First-principles data

Q: What does DFT-HSE06 give for a neutral Si vacancy in MgZnSiO4 (space group C2/m) (28-atom cell)?
A: The calculated largest eigenvalue gap in the neighborhood of the Fermi level is 2.498 eV, the calculated E_LUMO − E_HOMO is 1.190 eV, the net magnetic moment of the simulation cell (spin only) is 4 μB and the maximum spin magnetic moment on a single atom is 0.861 μB.

Q: What does DD-RSH-CAM+SOC give for ordered Ga₀.₇₅Al₀.₂₅Sb (space group C222₁, no. 20)?
A: The calculated largest eigenvalue gap in the neighborhood of the Fermi level is 0.751 eV and the calculated E_LUMO − E_HOMO is 0.751 eV.

Q: What does DFT (LDA) give for the point defect O_N (site 2 of 4) in Ga₂Al₅N₇ (space group Imm2, no. 44) (dopant: O, 14.3%) (remark: doubtful: the cells may differ in a second way, such as a distortion that only some of them made, so their differences needn't come from the stated change)?
A: The calculated largest eigenvalue gap in the neighborhood of the Fermi level is 2.301 eV and the calculated E_LUMO − E_HOMO is 0.000 eV.

Q: What does M06-SX give for a neutral O interstitial in Sc6InN7 (space group R-3) (28-atom cell)?
A: The calculated largest eigenvalue gap in the neighborhood of the Fermi level is 2.483 eV and the calculated E_LUMO − E_HOMO is 2.483 eV.

Task: estimate the DFT-HSE06 result for the point defect Pd_Ti in rhombohedral BaTiO₃ (substituted fraction x = 1/9).
Answer: calculated largest eigenvalue gap in the neighborhood of the Fermi level 3.242 eV and calculated E_LUMO − E_HOMO 3.242 eV
In the lab, undoped BaTiO3 (P4mm) shows a band gap of 3.2 eV.

Q: What does DFT-HSE06 give for the neutral point defect Gaᵢ in CsFeGaF₆ (space group P312, no. 149) (27-site supercell) (remark: doubtful)?
A: The calculated largest eigenvalue gap in the neighborhood of the Fermi level is 3.044 eV.

Task: estimate the rVV10 result for the neutral point defect V_Sn in Pb₂SnBr₆ (space group R3̄m, no. 166) (36-site supercell) (remark: doubtful).
Answer: calculated largest eigenvalue gap in the neighborhood of the Fermi level 1.005 eV

Task: estimate the DFT-PBEsol result for Ge substituting for C in Ag2CO3 (space group P21/m) (1 in 6).
Answer: calculated largest eigenvalue gap in the neighborhood of the Fermi level 0.226 eV and calculated E_LUMO − E_HOMO 0.226 eV
Experiment gives undoped Ag2CO3 (monoclinic, P21/m) a band gap of 2.5 eV.

Q: What does DFT-HSE06 give for the point defect Br_Cl (4-fold site) in RbBeCl₃ (space group C2/m, no. 12) (substituted fraction x = 1/18)?
A: The calculated largest eigenvalue gap in the neighborhood of the Fermi level is 6.558 eV and the calculated E_LUMO − E_HOMO is 6.558 eV.

Task: estimate the r²SCANh result for P substituting for O (site 2 of 4) in ScTaO4 (space group Pmn21) (1 in 16).
Answer: calculated largest eigenvalue gap in the neighborhood of the Fermi level 2.031 eV, calculated E_LUMO − E_HOMO 2.031 eV, net magnetic moment of the simulation cell (spin only) 1 μB and maximum spin magnetic moment on a single atom 0.509 μB

Task: estimate the DFT-HSE06 result for the neutral point defect Sn_Pb in PbBi₂SnO₆ (space group R3̄, no. 148) (40-site supercell).
Answer: calculated largest eigenvalue gap in the neighborhood of the Fermi level 2.010 eV and calculated E_LUMO − E_HOMO 2.010 eV

Q: What does DD-RSH-CAM give for chalcopyrite MgSiP₂?
A: The calculated largest eigenvalue gap in the neighborhood of the Fermi level is 2.050 eV and the calculated E_LUMO − E_HOMO is 2.050 eV.
When it is measured, the band gap is 2.03 eV (chalcopyrite).

Q: What does DFT-HSE06 give for the point defect Zr_Sc in Sc₃VO₆ (space group R3̄, no. 148) (dopant: Zr, 8.33%) (remark: doubtful)?
A: The calculated largest eigenvalue gap in the neighborhood of the Fermi level is 1.703 eV.

Task: estimate the DFT-HSE06 result for the point defect Tl_Cd in MgCdHg₂Se₄ (space group I4̄2m, no. 121) (substituted fraction x = 1/4).
Answer: calculated largest eigenvalue gap in the neighborhood of the Fermi level 0.654 eV and calculated E_LUMO − E_HOMO 0.000 eV

Task: estimate the SCAN result for the point defect Cl_F (site 3 of 3) in CaVF₅ (space group C2/c, no. 15) (substituted fraction x = 1/20) (remark: doubtful).
Answer: calculated largest eigenvalue gap in the neighborhood of the Fermi level 1.689 eV

Q: What does HISS give for LiNi2IO6 (space group R3)?
A: The calculated largest eigenvalue gap in the neighborhood of the Fermi level is 3.102 eV, the calculated E_LUMO − E_HOMO is 3.102 eV and the maximum spin magnetic moment on a single atom is 1.740 μB.

Task: estimate the ωB97X result for P substituting for Te in La2TeH4 (space group R-3m) (14.3% P) (remark: doubtful: the cells may be in different spin or electronic states, so their differences needn't come from the stated change).
Answer: calculated largest eigenvalue gap in the neighborhood of the Fermi level 5.121 eV and calculated E_LUMO − E_HOMO 5.121 eV

Task: estimate the DD-r²SCANH result for the neutral point defect V_S (site 1 of 3) in BaMgSiS₄ (space group P2₁/m, no. 11) (28-site supercell).
Answer: calculated largest eigenvalue gap in the neighborhood of the Fermi level 4.114 eV and calculated E_LUMO − E_HOMO 4.114 eV

Q: What does DFT-HSE06 give for the point defect Cl_Se in ScAuSnS₂Se (space group Cmcm, no. 63) (substituted fraction x = 1/6)?
A: The calculated largest eigenvalue gap in the neighborhood of the Fermi level is 0.738 eV and the calculated E_LUMO − E_HOMO is 0.000 eV.

Q: What does DFT-HSE06 give for the point defect Pt_Mg in cubic MgO₂ (dopant: Pt, 6.25%) (remark: doubtful: the cell's symmetry or starting geometry may have kept it from a lower structure)?
A: The calculated largest eigenvalue gap in the neighborhood of the Fermi level is 3.148 eV, the calculated E_LUMO − E_HOMO is 3.148 eV, the net magnetic moment of the simulation cell (spin only) is 2 μB and the maximum spin magnetic moment on a single atom is 1.340 μB.
Experimentally, MgO2 (Pa-3) has an optical gap of 4.41 eV (nanostructure, UV-Vis absorption).

Q: What does GW (G0W0 from HSE06) give for the point defect Sn_Y (site 1 of 2) in cubic Y₂O₃ (substituted fraction x = 1/16)?
A: The calculated largest eigenvalue gap in the neighborhood of the Fermi level is 2.987 eV and the calculated E_LUMO − E_HOMO is 1.610 eV.
Experimentally, undoped Y2O3 (Ia-3) has a band gap of 5.6 eV (approximate).

Task: estimate the DFT-HSE06 result for a neutral H interstitial in Hg3Zn3S4Se2 (space group Pmm2) (24-atom cell).
Answer: calculated largest eigenvalue gap in the neighborhood of the Fermi level 0.858 eV and calculated E_LUMO − E_HOMO 0.000 eV

Task: estimate the DD-r²SCANH result for the point defect Sb_Co in Sr₂CoGe₂O₇ (space group P4̄2₁m, no. 113) (substituted fraction x = 1/4) (remark: doubtful: the moment doesn't fit the electron count, so bands are partly filled on this k-mesh).
Answer: calculated largest eigenvalue gap in the neighborhood of the Fermi level 4.304 eV, calculated E_LUMO − E_HOMO 0.000 eV, net magnetic moment of the simulation cell (spin only) 8.75 μB and maximum spin magnetic moment on a single atom 2.651 μB

Q: What does DFT-HSE06 give for the neutral point defect V_Te (site 4 of 6) in CsSiTe₃ (space group Cc, no. 9) (40-site supercell)?
A: The calculated largest eigenvalue gap in the neighborhood of the Fermi level is 1.751 eV and the calculated E_LUMO − E_HOMO is 1.751 eV.